Debye temperature, by material and method

orthorhombic RuB2
- calculated, GGA-PBEsol: 766.2 K
- calculated, MACE-MPA-0 (machine-learned potential): 758.7 K
- calculated, r²SCAN: 777 K
- calculated, HSE06: 800.2 K
- expt.: 720 K (orthorhombic layered, puckered boron honeycomb, calorimetric, low-temperature heat capacity)
- expt.: 701 K (orthorhombic, ceramic, calorimetric, heat capacity)

alpha-Mg3Sb2
- calculated, GGA-PBE: 228.7 K
- calculated, r2SCAN+D3(BJ): 257.6 K
- calculated, PBEsol+SOC: 237.9 K
- calculated, GGA-PBEsol: 245.2 K
- calculated, PET-OMat-S+D3(BJ) (machine-learned potential): 244.7 K
- calculated, PET-OMAD-S (machine-learned potential): 244.8 K
- calculated, LDA: 252.7 K
- calculated, r²SCAN: 245.1 K
- expt.: 241 K (single crystal, calorimetric, T^3 term of low-temperature heat capacity)

Ca2PtGe3 (P6/mmm)
- calculated, r²SCAN: 318 K
- expt.: 305 K (calorimetric, specific heat)

Lu2O3 (Ia-3)
- calculated, r²SCAN: 388 K
- expt.: 376.1 K (Mn2O3 type, polycrystal, 293 K, from elastic constants, 96% dense)

YCu4Ag (F-43m)
- calculated, r²SCAN: 303 K
- calculated, GGA-PBEsol: 304 K
- calculated, PET-OMat-S (machine-learned potential): 260.2 K
- expt.: 294 K (calorimetric, relaxation calorimetry)

akimotoite (MgSiO3)
- calculated, PET-OMAD-S (machine-learned potential): 918.2 K
- calculated, GGA-PBE: 893.4 K
- calculated, SevenNet-0 (machine-learned potential): 866.5 K
- calculated, LDA: 945.8 K
- calculated, PET-OMat-S (machine-learned potential): 898.1 K
- calculated, GGA-PBEsol: 922.2 K
- calculated, r²SCAN: 951 K
- calculated, PET-MAD-S 1.6 (machine-learned potential): 947.1 K
- expt.: 943 K (ilmenite, from elastic constants, from room-temperature mean sound velocity)

BaY2F8 (C2/m)
- calculated, r²SCAN: 378 K
- expt.: 389 K (calorimetric, from 1.5-25 K data, specific heat)

Cr3Si-type Nb3Al
- calculated, PET-OMAD-S (machine-learned potential): 318.7 K
- calculated, r²SCAN: 262 K
- calculated, revPBE+D3: 321 K
- calculated, HSEsol: 227 K
- calculated, HSE06: 213 K
- calculated, r2SCAN+D4: 268 K
- calculated, LDA: 280 K
- calculated, AM05: 280 K
- expt.: 290 K